Calculated properties

| compound | symmetry | case | theory | remark | result | measured |
|---|---|---|---|---|---|---|
| Mo3Ta4 | I4/mmm | - | EAM (force field) | - | G_H 83.33 GPa; E_Hill 221.1 GPa; elastic stiffness coefficient c11 298.4 GPa; elastic stiffness coefficient c12 169.1 GPa; elastic stiffness coefficient c13 167.6 GPa; elastic stiffness coefficient c33 307.9 GPa | - |
| AuGe2K | P4/mmm | - | optPBE-vdW | without LO-TO splitting | highest-frequency Γ mode without LO–TO splitting 405 cm^-1 | - |
| SrZrPt2 | P4/mmm | - | GGA-PBEsol | - | ρ(300 K) 17 μΩ-cm | - |
| In2Al4P3Sb3 | P3m1 | -2% biaxial strain in the (11-20) plane | GGA-PBEsol | - | minimum optical phonon frequency ω_min at the Γ point (imaginary modes negative) 23.16 cm^-1 | - |
| S2Sc2Te | P-3m1 | - | PET-OMat-S (machine-learned potential) | - | bulk modulus 66 GPa | - |
| L12 MnPt3 | Pm-3m | - | r²SCAN+rVV10 | - | atomic volume 15 Å^3/atom | volume = 14.80 Å³/atom (diffraction) |
| ordered Ta0.5Nb0.5Pt | C2/m | +2.4% equibiaxial strain in (001), other strain components zero | r²SCAN | - | density of states within about 0.2 eV of the Fermi energy 0.837 states/eV per atom; E_strain 32.85 meV per atom; average in-plane stress (tensile positive) 12.61 GPa | - |
| Rb2NaInBr4 | P2/m | - | N12-SX | - | calculated energy gap 3.7 eV | - |